We ran r2SCAN on AgAuIn4 [Amm2] and found that its formation enthalpy is -0.08 eV atom⁻¹.
We ran PBEsol on CdRhCl6 [R-3] and found that its formation enthalpy is -0.71 eV atom⁻¹.
We ran r2SCAN on MgLi2SiS4 [I-42m] and found that its formation enthalpy is -1.34 eV atom⁻¹.
When Ca2LaCuSe4 [Cmmm] is calculated with r2SCAN, the formation enthalpy is -1.78 eV atom⁻¹.
We ran r²SCAN+SOC on ordered Mg4Ag3Al0.5Ga0.5 [I4/mmm] (remark: doubtful: it includes the strain energy of another functional's geometry) and found that its formation enthalpy is -0.16 eV atom⁻¹.
We ran HSE06 on Ni2AgPb [Fm-3m] (remark: doubtful: it includes the strain energy of another functional's geometry) and found that its formation enthalpy is 0.15 eV atom⁻¹.
When Hg2SnS2Te [I4/mmm] is calculated with PET-MAD-S 1.6 (machine-learned potential), the formation enthalpy is -0.12 eV atom⁻¹.
We ran HSE06 on YLuIn2Al4 [P4/mmm] and found that its formation enthalpy is -0.42 eV atom⁻¹.
We ran r2SCAN on La4BiTe3 [Cmmm] and found that its formation enthalpy is -1.72 eV atom⁻¹.
In experiments on ZrTe2 (P-3m1), the formation enthalpy is -294.1 kJ/mol, or -1.016 eV/atom (powder, 298.15 K, fluorine combustion calorimetry). When ZrTe2 [R-3m] is calculated with RPA@r²SCAN, the formation enthalpy is -0.99 eV atom⁻¹.
When Sr2SiO4 (orthorhombic, Pnma) is measured, the formation enthalpy is -2305 kJ/mol (298 K). When Sr2SiO4 [I4/mmm] is calculated with MACE-MPA-0+D3(BJ) (machine-learned potential), the formation enthalpy is -3.10 eV atom⁻¹.
When Ru4PdGa5 [P4/mmm] is calculated with PBEsol, the formation enthalpy is -0.39 eV atom⁻¹.